Simulation summary

Formula	Symmetry	System	measured	Method	Mean atomic volume [A^3/atom]
PbZnSSe	R3m	-	-	r2SCAN+rVV10	27.2
Rb3ScF6	Fm-3m, #225	-	-	r²SCAN	19.8
Ti2CoNiSi4	Pm	-	-	r2SCAN+rVV10	12.6
Pt4CuZn3	I4/mmm, #139	-	-	r²SCAN	14.0
CuAg7	Fm-3m, #225	biaxial ε∥ = -1%, (100) plane	-	MACE-MPA-0 (machine-learned potential)	17.2
C18H8N4O2	C2/m, #12	under 2 GPa	C18H8N4O2 (C2/m) at ambient pressure: volume 10.04 Å³/atom (296 K, diffraction)	LDA	8.3
Rb2TlAuH6	Fm-3m, #225	-	-	WC	15.1
Ta2VSiC4	P3m1, #156	-	-	r²SCAN	12.4
Sr3PbHf2O9	P-3m1, #164	-	-	MS-PBEl	14.5
AlBiO3	C2/m, #12	biaxial ε∥ = -1%, (001) plane	-	r²SCAN	12.0
SnPt2SeS2	C2/m	-	-	HSE06	21.5
LuBiO4	P2_1/c, #14	-0.5% [001] uniaxial strain	-	PBEsol	12.9
MnAu4In3	I4/mmm, #139	-	-	MACE-MPA-0 (machine-learned potential)	19.7
K2TeBrCl5	I4mm, #107	+1.2% [100] uniaxial strain	-	r²SCAN	30.4
TaSiC2	P-4m2, #115	-	-	vdW-DF2	13.2
Pd3Zn8	C2/m	-	-	r²SCAN	13.9